r2SCAN+rVV10 predicts that Pb2ZrO5 in P21/c has an E_form of -2.11 eV atom⁻¹.
r²SCAN predicts that Y6Fe2Ga in Immm has a density of 5.17 g/cm3, a signed distance to the hull of all other phases (positive above) of 67 meV atom⁻¹, a cohesive energy Ec of 4.22 eV atom⁻¹ and a N(EF) of 0.70 per eV per atom.
r²SCAN gives CrSi2N4 in Fd-3m a largest atom-resolved magnetic moment of 1.62 Bohr magnetons, a magnetic polarization J of 0.00 T and an energetic preference for ferromagnetism over the lowest-lying alternative ordering of -12 meV per magnetic atom.
r2SCAN+U gives F5 Fe1 Mn1 in Immm a density of 3.58 g/cm3 and a signed distance to the hull of all other phases (positive above) of 33 meV atom⁻¹.
r²SCAN predicts that Co3 Ge3 Zr1 in R-3m (remark: the magnetic order is undecided) has a magnetization M of 0.07 Bohr magnetons per atom.
GGA-PBEsol predicts that Cu5 Sb3 Th1 in Cmcm (compare: mixture) has a PBEsol equilibrium volume of 18.45 Å³/atom and an E_f (PBEsol) of -0.147 eV atom⁻¹.
r2SCAN+U+rVV10 gives F8 Nb1 Ni1 in P-1 an E_form of -2.72 eV atom⁻¹.
r²SCAN gives the Na2 P1 Rb1(331) surface in Fm-3m a surface energy of 0.27 J m⁻².
r²SCAN gives MgTa2Mn in P4/nmm an E_form of -0.03 eV atom⁻¹.
PET-OMat, harmonic, on a structure that the potential relaxed and DFT didn't gives VTlH in P4/nmm a wavenumber of the lowest-lying q = 0 optical phonon computed with an ML potential (negative for an unstable mode) of -9 1/cm, a MLIP highest zone-center phonon frequency without the non-analytical correction of 1589 1/cm, a lowest cell-doubling zone-boundary phonon frequency (MLIP, imaginary modes shown as negative) of -9 1/cm, a frequency of the most unstable phonon mode with a machine-learned interatomic potential (negative, or 0 if all modes are stable) of -9 1/cm and a highest phonon wavenumber calculated with a machine-learning force field of 1589 1/cm.
r²SCAN predicts that Br8 Gd4 H3 K1 in P21/m has a theoretical band gap Eg of 0.30 eV.
GGA-PBEsol gives Ge1 O2 Ti2 in Pmmn an E_form of -2.17 eV atom⁻¹.
r2SCAN+U+rVV10 gives Bi1 O5 Si1 Ti1 in P212121 (remark: the magnetic order is undecided) a magnetization M of 0.12 Bohr magnetons per atom.
a test of r2SCAN's magnetic order (no splitting calculated) gives Ba2IrO5 in Pnma (remark: not an altermagnet) a mean altermagnetic spin-splitting energy calculated with the HSE06 hybrid functional of 0.000 eV.
When V2O3 (R-3c) is measured, the volume is 9.88 Å³/atom (diffraction). r2SCAN+U predicts that V2O3 (vanadium sesquioxide) in Ibca has a V/N of 10.4 Å³/atom.
r²SCAN predicts that Al3 Mo2 in P-3m1 (non-spin-polarized) has a density of 5.08 g/cm3, a cohesive energy Ec of 4.43 eV atom⁻¹ and a N(EF) of 0.338 per eV per atom.